Computed values

vdW-DF2 gives rhombohedral RbRuF$_{6}$ (R$\bar{3}$m, No. 166) a volume of 16.9 Å³/atom.

r²SCAN gives tetragonal ordered Cd$_{0.8}$Hg$_{0.2}$Se$_{0.2}$Te$_{0.8}$ (I$\bar{4}$m2, No. 119) a volume of 33.9 Å³/atom.

Measurements on CaCN2 (R-3m) find a volume of 14.54 Å³/atom (diffraction). r²SCAN gives hexagonal CaCN$_{2}$ (P6$_{3}$/mmc, No. 194) a volume of 14.5 Å³/atom.

SCAN predicts that tetragonal MgRh$_{2}$AgB (P4/mmm, No. 123) has a volume of 14.1 Å³/atom.

PET-OMAD-S (machine-learned potential) predicts that monoclinic Sr$_{2}$In$_{3}$Sn (Cm, No. 8) has a volume of 29.1 Å³/atom.

Experiment gives SiS2 (I-42d) a volume of 21.34 Å³/atom (diffraction). HSE06 gives orthorhombic SiS$_{2}$ (Pna2$_{1}$, No. 33) a volume of 22.4 Å³/atom.

TM predicts that LuOs2Al2B (P4/mmm) has a volume of 15.4 Å³/atom.

r²SCAN predicts that YCuSnSe2S (Cc) has a volume of 23.9 Å³/atom.

PET-OMat-S (machine-learned potential) gives orthorhombic CdPtSn$_{2}$O$_{6}$ (Cmmm, No. 65) (under an applied pressure of 1.5 GPa) a volume of 13.0 Å³/atom.

HSE06 gives rhombohedral ordered AlP$_{0.5}$As$_{0.5}$ (R$\bar{3}$m, No. 166) ((0001) in-plane biaxial strain of +0.8%) a volume of 17.2 Å³/atom.

In the lab, InN (P63mc) shows a volume of 15.39 Å³/atom (diffraction). LDA gives InN a volume of 15.3 Å³/atom.

Experimentally, unstrained SiC (F-43m) has a volume of 10.35 Å³/atom (diffraction). PBEsol predicts that zinc blende SiC ((111) in-plane biaxial strain of +3%) has a volume of 10.9 Å³/atom.

HSE06+D3 predicts that rhombohedral ordered GaTe$_{0.5}$Se$_{0.25}$S$_{0.25}$ (R3m, No. 160) has a volume of 27.0 Å³/atom.

r²SCAN gives tetragonal SrRuCoAs$_{2}$ (I$\bar{4}$m2, No. 119) a volume of 19.1 Å³/atom.

HSE06 gives monoclinic In$_{3}$Al$_{2}$Ga$_{2}$SbAs$_{6}$ (Cm, No. 8) a volume of 26.0 Å³/atom.

PBEsol predicts that tetragonal Ti$_{3}$Pd$_{5}$ (P4/mmm, No. 123) ((110) in-plane biaxial strain of -0.8%) has a volume of 14.9 Å³/atom.